Simulation summary

Q: What does GFN1-xTB (tight binding) give for WMoS$_{2}$Se$_{2}$ (P3m1) (+1.2% (0001) biaxial strain) (remark: without LO-TO splitting)?
A: The maximum zone-center phonon frequency (no LO-TO splitting) is 413 cm-1.

Task: estimate the PBE+U result for Ag2Cr2MnO7 (P-421m).
Answer: unit-cell edge length a 8.468 Å and c-axis length 5.191 Å

Task: estimate the PBEsol+D3(BJ) result for vacancy-ordered double perovskite Cs2SnCl6 (Fm-3m) (+2.4% uniaxial strain along [001]) (remark: doubtful).
Answer: hole conductivity effective mass (directional harmonic mean) 1.642 m_0

Q: What does r2SCAN give for Cs$_{4}$MnNi$_{3}$F$_{12}$ (cesium manganese nickel fluoride) (R-3m)?
A: The maximum spin magnetic moment on a single atom is 4.590 μB.

Q: What does BLYP give for Pb2ZrTiO6 (Cm)?
A: The formation energy per atom is -2.6 eV/atom.

Q: What does PBE give for Sr3Ti2SnO9 (P4/mmm) (+1.2% uniaxial strain along [100])?
A: The mean atomic volume is 13 Å3/atom.

Q: What does r2SCAN give for Ga$_{3}$AlIn$_{2}$N$_{6}$ (gallium aluminum indium nitride) (P31m) ([1-100] axis strained uniaxially by +1.5%)?
A: The average transverse strain is -0.402 %.

Q: What does MACE-MPA-0 (machine-learned potential) give for intermetallic RhCoAl$_{2}$ (P4/mmm) ([100] axis strained uniaxially by -1.5%)?
A: The mean atomic volume is 13 Å3/atom.

Q: What does r2SCAN give for NaCo2TlO4 (C2/m)?
A: The calculated E$_{g}$ sampled on the k-grid (possibly larger than the full-zone gap, set to 0 when less than 0.1 eV) is 0.00 eV.

Q: What does r2SCAN give for CaLaTi$_{2}$O$_{6}$ (calcium lanthanum titanium oxide) (Fm-3m) (at 4.5 gigapascals)?
A: The DOS within ~0.2 eV of E$_{F}$ is 0.247 states/eV per atom.

Q: What does PBEsol give for hexagonal tungsten silicide (-4.5% (0001) biaxial strain)?
A: The lowest zone-center optical phonon frequency (negative if imaginary) is 152.7 cm-1.

Experimentally, unstrained RuGe (B20 cubic, P213) has a band gap of 0.15 eV (ceramic, electrical resistivity).
Q: What does GW (G₀W₀@PBE) give for B20 RuGe (P2$_{1}$3) (+2% biaxial strain parallel to (111), zero out-of-plane strain) (remark: doubtful: the step to a band edge, which was taken from another method's bands, may not hold here)?
A: The calculated bandgap energy is 0.2 eV.

Q: What does PBE+D3(BJ) give for TiSn$_{3}$S$_{8}$ (titanium tin sulfide) (Pm) (+1.6% (001) biaxial strain)?
A: The longest Sn bond length in the first coordination shell is 2.672 Å and the out-of-plane strain ε$_{⊥}$ for the (001) orientation is -1.413 %.

Q: What does PBE give for ordered Zr$_{0.5}$Ti$_{0.5}$H (Pmmm) (-2% (010) biaxial strain)?
A: The longest Ti bond length in the first coordination shell is 1.872 Å and the out-of-plane strain ε$_{⊥}$ for the (010) orientation is 1.960 %.

Q: What does MACE-MPA-0 (machine-learned potential) give for In$_{3}$AlGa$_{2}$N$_{6}$ (indium aluminum gallium nitride) (P31m) (+3% axial strain along [0001] at fixed cross-section)?
A: The energy difference ΔE with respect to the unstrained lattice is 10.91 meV/atom and the uniaxial stress (tension positive) is 8.380 GPa.

Q: What does LDA give for ordered Sn$_{0.5}$Ge$_{0.5}$ (P3m1)?
A: The mean atomic volume is 28 Å3/atom.

Q: What does MACE-MPA-0 (machine-learned potential) give for intermetallic La$_{2}$Co$_{3}$ (Cmce) ([100] axis strained uniaxially by +2%)?
A: The energy difference ΔE with respect to the unstrained lattice is 0.782 meV/atom and the uniaxial stress (tension positive) is 0.627 GPa.

In the lab, SiO2 (amorphous) shows an electron mass of 0.5 m_e (film, tunnelling effective mass, thermally grown thin oxide, Fowler-Nordheim tunnelling).
Q: What does PBEsol give for α-quartz silicon(IV) oxide (P3$_{2}$21) (+0.5% (0001) biaxial strain)?
A: The CBM effective mass is 0.50 m_0.

Task: estimate the rev-vdW-DF2 result for KNaPbN$_{2}$ (potassium sodium lead nitride) (P-4m2) ([110] axis strained uniaxially by +1.5%).
Answer: calculated bandgap energy 0.0 eV

Q: What does PBE give for GaAlAsSb (P3m1) (+3.6% uniaxial strain along [1-100])?
A: The energy difference ΔE with respect to the unstrained lattice is 8.365 meV/atom and the uniaxial stress (tension positive) is 2.826 GPa.

Experimentally, SiC (3C, F-43m) at ambient pressure has a smallest direct gap of 5.8 eV (X5v-X1c critical point transition, assigned with band calculation, reflectivity).
Task: estimate the GW (G₀W₀@PBEsol) result for 4H-SiC (P63mc) (at 5 GPa).
Answer: calculated minimum direct band gap 4.357 eV

Q: What does PBEsol give for Tl$_{2}$TeCl$_{6}$ (Fm-3m)?
A: The CBM effective mass is 0.43 m_0.

Q: What does PBEsol give for intermetallic Fe$_{9}$PtSn$_{2}$ (Cmmm) ([100] axis strained uniaxially by +1.2%)?
A: The unit-cell edge length a is 5.323 Å, the b-axis length is 15.85 Å, the c-axis length is 3.696 Å, the mass density is 9.963 g cm⁻³, the nearest-neighbor distance averaged over all atoms is 2.606 Å and the shortest Pt–X distance (X in the first shell) is 2.601 Å.

Task: estimate the LDA result for rhombohedral NdOF (R-3m) (-4.5% biaxial strain in the (0001) plane).
Answer: net spin moment 1.0 μB per atom